Calculated properties

O₈P₂SrZr (space group P3̄m1) was studied in LDA, where its electron effective mass m* equals 0.71 mₑ.
GaIn₂Zr (space group I4/mmm) (at 1.5 GPa) was studied in LDA (remark: without LO-TO splitting), where its highest Γ-point phonon frequency equals 200 1/cm.
Within rVV10, InNZr₂ (space group R3̄m) (on the lattice of Ti2InN) is found to have a calculated bandgap energy of 0.00 eV.
Mg₃OSi (space group Pm3̄m) was studied in MACE-MPA-0 (machine-learned potential), where its minimum optical phonon frequency ω_min at the Γ point (imaginary modes negative) equals 169.8 1/cm.
Within rev-vdW-DF2, Y2PtTe (space group R3m) is found to have an enthalpy of formation of -1.31 eV atom⁻¹.
Al₇As₂P₂Sb₃ (space group I4̄m2) was studied in PBEsol, where its elastic constant C13 equals 50.27 GPa, its elastic constant C33 equals 96.06 GPa, its elastic constant C44 equals 44.52 GPa, its Hill-averaged Poisson ratio equals 0.275, its empirically estimated Vickers hardness equals 5.324 GPa and its speed of sound (longitudinal, polycrystalline) equals 5.546 km/s.
Within PBEsol, LiNa₂PSe₄ (space group I4̄) (remark: without LO-TO splitting) is found to have a highest Γ-point phonon frequency of 416 1/cm.
Within optB86b-vdW, Ge₃InNi₄ (space group Im3̄m) is found to have an enthalpy of formation of -0.05 eV atom⁻¹.
Within N12, Hg₂P₄PbSn (space group I4̄) is found to have an enthalpy of formation of 0.15 eV atom⁻¹.
Within PBEsol, AlCrH₆ (space group R3̄) is found to have a minimum optical phonon frequency ω_min at the Γ point (imaginary modes negative) of 222.6 1/cm.
GeInP (space group Cm) was studied in HSE06 (remark: doubtful: it includes the strain energy of another functional's geometry), where its enthalpy of formation equals 0.29 eV atom⁻¹.
MgZn2Se3 (space group I-4m2) (-1% biaxial strain in the (001) plane) was studied in RS-DDH, where its calculated smallest valence-to-conduction band gap at the same k-point equals 2.853 eV.
AuInNiSn (space group P3m1) was studied in MACE-MPA-0 (machine-learned potential), where its bulk modulus B equals 83 GPa.
Within HSE06, Ru₂Sc₃Zn (space group P4/mmm) is found to have a calculated bandgap energy of 0.00 eV.
Pb₅Si₃ (space group Pm) was studied in r2SCAN, where its volume per atom equals 32.6 A^3/atom.
AsKLi₂ (space group R3m) was studied in PBEsol, where its G_VRH equals 11.75 GPa, its Hill-averaged Young's modulus equals 29.76 GPa, its elastic constant C11 equals 67.31 GPa, its elastic constant C12 equals 10.30 GPa and its elastic constant C13 equals 0.63 GPa.
Ga₅N₄Sb (space group R3m) was studied in HSE06 (remark: doubtful), where its DOS within ~0.2 eV of EF equals 0.088 states/eV per atom.
In₂Se (space group Cmcm) (on the lattice of In2Te) was studied in r2SCAN, where its DOS within ~0.2 eV of EF equals 0.289 states/eV per atom.
Within LDA, S₃Y₂ (space group P3̄m1) is found to have a volume per atom of 21.9 A^3/atom. In the lab, S3Y2 (P21/m) shows a volume of 23.57 Å³/atom (293 K, diffraction).
Within r2SCAN, AlGe₂In (space group P4/mmm) is found to have an enthalpy of formation of 0.28 eV atom⁻¹.
Within LDA, S₅TeW₃ (space group Cm) is found to have a calculated smallest valence-to-conduction band gap at the same k-point of 1.088 eV.
beta-GaSe (-0.75% uniaxial strain along [1-100]) was studied in r2SCAN+D3(BJ) (remark: without LO-TO splitting), where its highest Γ-point phonon frequency equals 312 1/cm. Experiment gives unstrained GaSe (hexagonal layered (beta), P63/mmc) a highest zone-centre phonon of 306.4 cm⁻¹ (single crystal, Raman scattering).
Within HSE06, CsKPdGe2 (space group P-6m2) is found to have a calculated bandgap energy of 0.86 eV.
CuMoRh₂ (space group I4/mmm) was studied in r2SCAN-L, where its volume per atom equals 13.9 A^3/atom.